Computed values

With HSEsol, we obtain for Ti3Sn [Pm-3m] (+1% uniaxial strain along [111]) a cell volume per atom of 17 Å³ per atom. As measured, ZnLi2GeSe4 (Pc) has a volume of 23.15 Å³/atom (296 K, diffraction). Calculations on tetragonal ZnLi₂GeSe₄ [I4̄2m, tetragonal] with rev-vdW-DF2 yield a cell volume per atom of 23 Å³ per atom. With HSE06, we obtain for tetragonal NiIrSr₂O₆ [I4/m, tetragonal] a cell volume per atom of 12 Å³ per atom. Calculations on orthorhombic Hg₂AgBSe₂S₂ [Pmn2₁, orthorhombic] with PET-MAD-S 1.6 (machine-learned potential) yield a cell volume per atom of 22 Å³ per atom. With SOGGA, we obtain for tetragonal GaAuI₄ [I4̄, tetragonal] a cell volume per atom of 36 Å³ per atom. With r²SCAN0+SOC, we obtain for rhombohedral Al₂In₃Sb₂As₃ [R3m, rhombohedral] a cell volume per atom of 28 Å³ per atom. Calculations on monoclinic Mn₃MgSeSTe₂ [Pm, monoclinic] with r2SCAN (remark: not the ground state) yield a cell volume per atom of 28 Å³ per atom. Calculations on cubic RhY₂ [Fm3̄m, cubic] with TM yield a cell volume per atom of 26 Å³ per atom. Calculations on monoclinic CdVBr₄ [C2/m, monoclinic] with HSE06+D3(BJ) yield a cell volume per atom of 26 Å³ per atom. Calculations on trigonal ScYCTe [P3̄m1, trigonal] with r2SCAN yield a cell volume per atom of 20 Å³ per atom. Calculations on trigonal RhSrLiF₆ [P312, trigonal] with HISS yield a cell volume per atom of 14 Å³ per atom. As measured, MgSiO3 (Pbca) at ambient pressure has a volume of 10.40 Å³/atom (diffraction). With PBEsol, we obtain for rhombohedral magnesium metasilicate (MgSiO₃) [R32, rhombohedral] (at 6 gigapascals) a cell volume per atom of 8 Å³ per atom.